W6PtGa (Pm-3, no. 200) by PBEsol => lowest zone-centre optic mode frequency (negative when imaginary) 103.6 cm^-1, electron-phonon mass enhancement parameter λ 0.327, electronic mean free path at T = 300 K 5.919 nm
Pt5Mg (P4/mmm, no. 123) by HSE12 => cell volume per atom 15.1 Å³/atom
wurtzite BeSe (P63mc) by DD-r²SCANH => calculated band gap Eg 4.63 eV; vs measured: BeSe (F-43m): band gap 4.2 eV
Y3Bi5O4 (C2), on the lattice of Y3Sc5O4 by r²SCAN => average DOS within approximately ±0.4 eV of the Fermi level 0.219 states/eV per atom
Y4LiZn (P4/mmm, no. 123) by MACE-MPA-0 (machine-learned potential) => bulk modulus 35 GPa
ordered LiCdP0.5As0.5 (R3m, no. 160) by PBEsol+D3 => calculated smallest direct gap 0.158 eV
Ca2PtNiN (P4/mmm, no. 123) by HSE06 => cell volume per atom 17.5 Å³/atom
Ca3Si5 (P-62m) by r²SCAN => e-ph resistivity at 300 K (I ∥ ab) 84.97 micro-ohm cm, ρc (phonon-limited, 300 K) 55.08 micro-ohm cm, electron-phonon mass enhancement parameter λ 0.479, electronic mean free path at T = 300 K 4.949 nm
BiSbOS2 (P4/nmm, no. 129) by MACE-MPA-0+D3(BJ) (machine-learned potential) => cell volume per atom 20.8 Å³/atom
ordered Mg0.4Zn0.6S0.6Te0.4 (R3m, no. 160), +1% [1-100] uniaxial strain by HLE17 => calculated smallest direct gap 1.407 eV
Ba2MgBi2 (Cmc2_1, no. 36) by AM05 => hole effective mass mh* harmonically averaged over directions 0.173 m₀
CaWO4 (I4_1/a, no. 88), +2% [001] uniaxial strain by mBEEF => cell volume per atom 13.7 Å³/atom; vs measured: unstrained CaWO4 (I41/a): volume 13.04 Å³/atom (298 K, diffraction)
ordered ScAgAl0.5Ga0.5 (Amm2, no. 38) by LDA (remark: doubtful: it includes the strain energy of another functional's geometry) => energy of mixing ΔE_mix (reference states: ScAgGa and ScAgAl, both in space group P-6m2) -2.055 meV per atom
ScHfTi4 (P-6, no. 174) by PBEsol => E_f 0.04 eV atom⁻¹
CdSc4C2S (P-6m2, no. 187) by vdW-DF-cx (remark: doubtful: it includes the strain energy of another functional's geometry) => E_f -0.99 eV atom⁻¹
Sc4Bi2AsTe (Cmmm, no. 65) by HSE06 => calculated band gap Eg 0.00 eV